DFT results

formula	space group	system	method	result	observed
WMoS2Se2	Pm	-1.5% biaxial strain in the (001) plane	PBE+D3(BJ)	a-axis lattice constant 5.484 Å; b lattice parameter 3.169 Å; lattice parameter c 12.67 Å; ρ_calc 7.653 g/cc; mean nearest-neighbor separation 2.437 Å; shortest Mo–neighbor distance in the first coordination shell 2.386 Å	-
BiGeSbTe₄	R3̄m, #166	-	rVV10	a-axis lattice constant 4.396 Å; lattice parameter c 83.40 Å; ρ_calc 6.523 g/cc; mean nearest-neighbor separation 3.071 Å; shortest Te–neighbor distance in the first coordination shell 3.058 Å; longest Te–X distance (X = first-shell neighbor) 3.315 Å	-
FeIP	Pmn2₁, #31	uniaxial strain ∥ [010]: -2%	PBEsol	a-axis lattice constant 3.571 Å; lattice parameter c 5.872 Å; ρ_calc 6.766 g/cc; mean nearest-neighbor separation 2.348 Å; average transverse strain 0.505 %	-
CuO₆Sn₂Zn	R3, #146	at 8 gigapascals	PBE	a-axis lattice constant 5.300 Å; lattice parameter c 13.86 Å; ρ_calc 6.830 g/cc; mean nearest-neighbor separation 2.029 Å; shortest Sn–neighbor distance in the first coordination shell 2.038 Å; longest Sn–X distance (X = first-shell neighbor) 2.142 Å	-
AlB₂GaN₄	P3m1, #156	-	PBE+D3(BJ)	a-axis lattice constant 2.757 Å; lattice parameter c 23.29 Å; ρ_calc 3.777 g/cc; mean nearest-neighbor separation 1.689 Å	-
LaMn₂Si₂	I4/mmm, #139	+3% (001) biaxial strain	PBEsol	a-axis lattice constant 4.085 Å; lattice parameter c 10.18 Å; ρ_calc 5.961 g/cc; mean nearest-neighbor separation 2.539 Å; shortest La–neighbor distance in the first coordination shell 3.178 Å; longest La–X distance (X = first-shell neighbor) 3.264 Å	unstrained LaMn2Si2 (I4/mmm): a = 4.108, c = 10.685 Å (diffraction)
Hf3S4Se2	-	sheet	PBE	a-axis lattice constant 3.687 Å; b lattice parameter 19.12 Å; mean nearest-neighbor separation 2.573 Å; thickness excluding van der Waals radii 3.296 Å; shortest Hf–neighbor distance in the first coordination shell 2.537 Å; longest Hf–X distance (X = first-shell neighbor) 2.693 Å	-
ordered NiGe₀.₅Si₀.₅	Pmn2₁, #31	-1% (001) biaxial strain	PBEsol	a-axis lattice constant 3.338 Å; b lattice parameter 5.198 Å; lattice parameter c 5.697 Å; ρ_calc 7.327 g/cc; mean nearest-neighbor separation 2.288 Å; shortest Ge–neighbor distance in the first coordination shell 2.325 Å	-
Hf₂MnSb₂Ta₃	Pm, #6	-	PBE	a-axis lattice constant 5.218 Å; b lattice parameter 5.365 Å; lattice parameter c 5.385 Å; ρ_calc 13.20 g/cc; mean nearest-neighbor separation 2.709 Å; lattice parameter β (conventional cell) 90.16 deg	-
LaScCr2O6	R3	at 5 GPa	PBE	a-axis lattice constant 5.353 Å; lattice parameter c 13.39 Å; ρ_calc 5.755 g/cc; mean nearest-neighbor separation 2.014 Å; average distance from the Sc site to its 6 nearest neighbors 2.161 Å	-
GeO₈Si₂Sn	Cmm2, #35	-1.6% (100) biaxial strain	PBEsol	a-axis lattice constant 6.178 Å; b lattice parameter 6.175 Å; lattice parameter c 5.681 Å; ρ_calc 5.753 g/cc; mean nearest-neighbor separation 1.805 Å; shortest Sn–neighbor distance in the first coordination shell 1.990 Å	-
C₂SiTi	R3m, #160	+2% (0001) biaxial strain	PBEsol	a-axis lattice constant 3.233 Å; lattice parameter c 15.82 Å; ρ_calc 3.479 g/cc; mean nearest-neighbor separation 1.940 Å; shortest Ti–neighbor distance in the first coordination shell 2.008 Å; longest Ti–X distance (X = first-shell neighbor) 2.061 Å	-
ordered Ta₁.₅Nb₀.₅O₅	Pm, #6	+3% (100) biaxial strain	PBEsol	a-axis lattice constant 3.763 Å; b lattice parameter 3.977 Å; lattice parameter c 13.41 Å; ρ_calc 6.585 g/cc; mean nearest-neighbor separation 1.953 Å; shortest Nb–neighbor distance in the first coordination shell 1.907 Å	-
BiGeSbSe₄	I4̄m2, #119	-	PBEsol	a-axis lattice constant 5.710 Å; lattice parameter c 11.29 Å; ρ_calc 6.490 g/cc; mean nearest-neighbor separation 2.800 Å	-
BaS₄Sc₂Zr	C2/m, #12	+1.5% (001) biaxial strain	PBE	a-axis lattice constant 12.27 Å; b lattice parameter 3.782 Å; lattice parameter c 7.954 Å; ρ_calc 4.070 g/cc; mean nearest-neighbor separation 2.616 Å; shortest Zr–neighbor distance in the first coordination shell 2.684 Å	-
ordered Ni₂Ge₀.₅Sn₀.₅	P6̄m2, #187	-	r2SCAN	a-axis lattice constant 4.127 Å; lattice parameter c 5.134 Å; ρ_calc 9.345 g/cc; mean nearest-neighbor separation 2.420 Å; shortest Ni–neighbor distance in the first coordination shell 2.383 Å; longest Ni–X distance (X = first-shell neighbor) 2.724 Å	-
Fe₄MnTa	P6₃mc, #186	-	PBEsol	a-axis lattice constant 4.658 Å; lattice parameter c 7.567 Å; ρ_calc 10.73 g/cc; mean nearest-neighbor separation 2.424 Å	-
Mg4ZnO5	I4/mmm	-	PBEsol	a-axis lattice constant 2.990 Å; lattice parameter c 21.12 Å; ρ_calc 4.269 g/cc; mean nearest-neighbor separation 2.103 Å	-
HfO2	P42/nmc	-2.4% biaxial strain in the (001) plane	PBEsol	a-axis lattice constant 3.485 Å; lattice parameter c 5.204 Å; ρ_calc 11.06 g/cc; mean nearest-neighbor separation 2.051 Å; shortest O–neighbor distance in the first coordination shell 2.051 Å; longest O–X distance (X = first-shell neighbor) 2.602 Å	unstrained HfO2 (tetragonal, P42/nmc): density = 10010 kg/m³
MoO₃	Cmcm, #63	+3% (010) biaxial strain	rev-vdW-DF2	a-axis lattice constant 3.881 Å; b lattice parameter 13.92 Å; lattice parameter c 3.860 Å; ρ_calc 4.587 g/cc; mean nearest-neighbor separation 1.824 Å; shortest Mo–neighbor distance in the first coordination shell 1.678 Å	unstrained MoO3 (orthorhombic, Pnma): density = 4.69 g/cm³
AgAl₄Cu₂Ni	Pmmm, #47	+1.5% (001) biaxial strain	PBE	a-axis lattice constant 3.043 Å; b lattice parameter 5.943 Å; lattice parameter c 6.172 Å; ρ_calc 5.974 g/cc; mean nearest-neighbor separation 2.590 Å; shortest Ag–neighbor distance in the first coordination shell 2.707 Å	-
rock-salt MgSe	Fm-3m	-1.2% biaxial strain in the (111) plane	PBEsol	a-axis lattice constant 5.417 Å; ρ_calc 4.316 g/cc; mean nearest-neighbor separation 2.709 Å; shortest Se–neighbor distance in the first coordination shell 2.709 Å; longest Se–X distance (X = first-shell neighbor) 2.709 Å; ε⊥ (normal to the (111) plane) 0.718 %	unstrained MgSe (rock salt, Fm-3m): a = 5.462 Å, density = 4.2 g/cm³
La₂MgO₄	I4/mmm, #139	-	r2SCAN	a-axis lattice constant 3.888 Å; lattice parameter c 12.52 Å; ρ_calc 6.425 g/cc; mean nearest-neighbor separation 2.132 Å	-
ordered Sn₀.₅Ge₀.₅Te	Pmn2₁, #31	-	rev-vdW-DF2	a-axis lattice constant 4.315 Å; b lattice parameter 11.95 Å; lattice parameter c 4.649 Å; ρ_calc 6.186 g/cc; mean nearest-neighbor separation 2.887 Å; shortest Ge–neighbor distance in the first coordination shell 2.783 Å	-